Computed values

Experimentally, ClNSr2 (R-3m) has a volume of 22.81 Å³/atom (diffraction). When cubic ClNSr₂ (space group Fd3̄m, no. 227) is calculated with SevenNet-l3i5+D3(BJ) (machine-learned potential), the average volume per atom is 22.7 Å3/atom.
When tetragonal AgAsCu₂Se₄ (space group P4̄2m, no. 111) is calculated with TASK, the N(E) within ~0.2 eV of EF is 0.572 states/eV per atom.
We ran PET-MAD-S 1.6 (machine-learned potential) on rhombohedral In₆O₁₂W (space group R3̄, no. 148) ((112̄0) in-plane biaxial strain of +1.5%) and found that its E_strained − E_unstrained is 4.444 meV per atom and its ⟨σ∥⟩ (tension positive) is 3.758 GPa.
We ran r2SCAN+rVV10 on monoclinic H₁₀N₂Si₅Te₂ (space group C2/c, no. 15) (at 6 GPa) and found that its conduction-band effective mass is 0.88 m0.